First-principles data

## K2NiF4-type ZrSr2O4, -0.8% uniaxial strain along [001]
HSE06@PBE results
calculated minimum vertical band gap: 5.240 eV

## SbB2N3 (space group P63/mcm, No. 193)
GW (G0W0@PBE) results
calculated minimum vertical band gap: 0.967 eV

## willemite-II trisilicon tetranitride
HSE06@PBE results
calculated minimum vertical band gap: 5.637 eV
experiment: Si3N4 (Fd-3m): band gap = 5.05 eV

## β-Al2Ca3N4, +2% uniaxial strain along [001], other dimensions held
HSE06@PBE results
calculated minimum vertical band gap: 4.010 eV